Calculated properties

MgAsP in #21, 2 + 2 superlattice by r2SCAN meta-GGA -> hole mass (harmonic mean over directions) 0.342 m_e, shear modulus (Hill average) 22.73 GPa, Young's modulus (Hill average) 58.64 GPa, Poisson's ratio (Hill average) 0.290, longitudinal speed of sound in a polycrystal 4.928 km/s, transverse speed of sound in a polycrystal 2.680 km/s
GeSe2 in #137 by r2SCAN+D3(BJ) -> onset of strong absorption (10 per μm) 2.774 eV, reflectance at 589 nm 25.23 %, refractive index at 589 nm 3.001, extinction coefficient at 589 nm 0.219, refractive index at 193 nm 1.881, extinction coefficient at 193 nm 1.749 [expt.: GeSe2 (phase not stated): refractive index = 2.65 (at 589 nm, least principal value)]
Sb2S2Te, two-dimensional structure, two layers, parallel, S over S by rev-vdW-DF2 -> electron affinity 5.1 eV
AlInB4 in Pmma, 2 + 2 superlattice by DFT (PBEsol) -> mean distance from In to its 12 nearest neighbours 2.556 Å
Ba2MgCu3Sb4 in #115 by r2SCAN meta-GGA -> volume 25 Å³/atom
Ir2Co2SiGe in #99, 1 + 1 superlattice by r2SCAN meta-GGA (remark: doubtful: the cells may be in different spin or electronic states, so their differences needn't come from the stated change) -> reflectance at 589 nm 53.71 %, refractive index at 589 nm 3.479, extinction coefficient at 589 nm 3.162, refractive index at 193 nm 1.956, extinction coefficient at 193 nm 2.115
PdAg4 in #71 by DFT (PBEsol) -> formation energy 0.0 eV/atom
ScGaNb2O8 in #3, 1 + 1 superlattice by LAK -> computed band gap 3.7 eV
Hf4ZnSn in #123, 1 + 1 superlattice by WC -> computed band gap 0.0 eV
LuOBr, two-dimensional structure by HSE06+D3 -> ionization potential 8.0 eV
Y4CdPdAg2 in P4/nmm, 2 + 2 superlattice by DFT (PBEsol) -> density of states within about 0.4 eV of the Fermi level 0.750 states/eV per atom
Ca2Rh2SiGeN2 in P21/m, 2 + 2 superlattice by DFT (PBEsol) -> volume 16 Å³/atom
ScN in #136 by GAM -> onset of strong absorption (10 per μm) 3.097 eV, reflectance at 589 nm 22.87 %, refractive index at 589 nm 2.833, extinction coefficient at 589 nm 0.000, refractive index at 193 nm 2.099, extinction coefficient at 193 nm 2.215 [expt.: ScN (Fm-3m): refractive index = 2.46]
wolframite-type MgMoO4 in P2/c by r2SCAN meta-GGA (remark: doubtful) -> hole mass (harmonic mean over directions) 2.947 m_e
NiGe2 in #58 by r2SCAN+rVV10 -> formation energy -0.1 eV/atom
Sr4RhAu in Pmmn, 2 + 2 superlattice by r2SCAN meta-GGA -> density of states within about 0.4 eV of the Fermi level 0.391 states/eV per atom
BaSr2Mg in #99 by DFT (PBEsol) -> volume 46 Å³/atom
tetragonal BaWO4 by HSE06 hybrid DFT -> formation energy -2.7 eV/atom [expt.: formation enthalpy = -402 kcal/mol (298 K)]
AgHgGa2O4 in #187 by DFT (PBEsol) -> density of states within about 0.4 eV of the Fermi level 0.282 states/eV per atom
HfZrGe4 in C2/m, 2 + 2 superlattice by r2SCAN meta-GGA -> density of states within about 0.4 eV of the Fermi level 0.291 states/eV per atom
LaRuAl3 in Pm-3m by MACE-MPA-0 (machine-learned potential) -> bulk modulus 93 GPa
ZrTl6 in Fm-3m by r2SCAN meta-GGA -> density of states within about 0.4 eV of the Fermi level 0.522 states/eV per atom
CsScTe2 in #166 by HSE06 hybrid DFT -> formation energy -1.4 eV/atom
TaRuSi in P-6m2 by HSE06 hybrid DFT -> density of states within about 0.4 eV of the Fermi level 0.384 states/eV per atom
cubic Laves phase NbCo2 by r2SCAN meta-GGA -> formation energy 0.0 eV/atom [expt.: formation enthalpy = -13.7 kcal/mol, or -0.198 eV/atom (298 K)]
ScInTe2 in #164, 3 + 3 superlattice by DFT (PBEsol) -> formation energy -0.8 eV/atom
ScAlTe3 in #44, 1 + 1 superlattice by WC (remark: doubtful: it includes the strain energy of another functional's geometry) -> formation energy -0.6 eV/atom
Nb2CoIrNi8 in #115, 1 + 1 superlattice by PET-OMat-S (machine-learned potential) -> formation energy -0.2 eV/atom
SmOBr in #129 by rev-vdW-DF2 -> volume 20 Å³/atom [expt.: volume = 20.50 Å³/atom (diffraction)]
Ti6SnPb in #200, 1 + 1 superlattice by rMS-RPBEl (remark: doubtful: it includes the strain energy of another functional's geometry) -> formation energy -0.2 eV/atom
Ti3V3MoFe in R3, 1 + 1 superlattice by r2SCAN meta-GGA -> formation energy 0.1 eV/atom
Ti3Sb in #63 by PET-OMat-S (machine-learned potential) -> volume 18 Å³/atom [expt.: Ti3Sb (Pm-3n): volume = 17.76 Å³/atom (diffraction)]